- Cu2GeSe3 (P31m): vdW-DF2 volume 25 Å³ per atom; vs experimental value: Cu2GeSe3 (Cc): volume 21.48 Å³/atom (293 K, diffraction)
- RbGaGeBrCl5 (P1): MACE-MPA-0 (machine-learned potential) bulk modulus 13 GPa
- intermetallic La2CdCu (Pm), with the lattice vectors of La2AuCu: DFT (LDA) density of states within about 0.2 eV of the Fermi level 1.012 states/eV per atom, mean Fermi velocity 2.580 10⁵ m/s
- intermetallic Zn2In (Cmcm): vdW-DF3-opt1 calculated band gap 0.0 eV
- Ba2RuAlO6 (Fm-3m): r2SCAN+SOC (remark: not the ground state) magnetic moment 0.3 μB per atom
- potassium cadmium antimonide KCdSb (P63/mmc): PET-OMAD-S+D3(BJ) (machine-learned potential) shear modulus (Hill average) 15.93 GPa, Young's modulus (Hill average) 39.01 GPa, elastic constant C11 87.06 GPa, elastic constant C12 31.25 GPa, elastic constant C13 14.53 GPa, elastic constant C33 13.05 GPa
- yttrium zirconium arsenide Y2ZrAs3 (I4/mmm): MACE-MPA-0 (machine-learned potential) shear modulus (Hill average) 59.13 GPa, Young's modulus (Hill average) 145.0 GPa, elastic constant C11 157.6 GPa, elastic constant C12 74.91 GPa, elastic constant C13 28.49 GPa, elastic constant C33 213.8 GPa
- intermetallic V4AuGa (Cmmm): DFT (LDA) calculated band gap 0.0 eV
- rock-salt TiN (Fm-3m), +1% biaxial strain in the (001) plane: optPBE-vdW density of states within about 0.2 eV of the Fermi level 0.449 states/eV per atom, mean Fermi velocity 6.639 10⁵ m/s, Drude plasma energy (mean over directions) 7.391 eV, Drude plasma energy (in the basal plane) 7.343 eV, Drude plasma energy (along c) 7.487 eV, resistivity times mean free path, ρλ (mean over directions) 6.195 10⁻¹⁶ Ω m²; vs experimental value: unstrained TiN (Fm-3m): plasma energy 7 eV
- intermetallic La2AgIn3 (P3m1): DFT-HSE06 volume 28 Å³ per atom
- ZnS (P63mc), +1% biaxial strain in the (0001) plane: DFT-PBEsol volume 19 Å³ per atom; vs experimental value: unstrained ZnS (16-layer polytype, P63mc): volume 19.78 Å³/atom (diffraction)
- BaPdSiGe2 (I4mm), (100) plane strained biaxially by +3%: DFT-HSE06 volume 22 Å³ per atom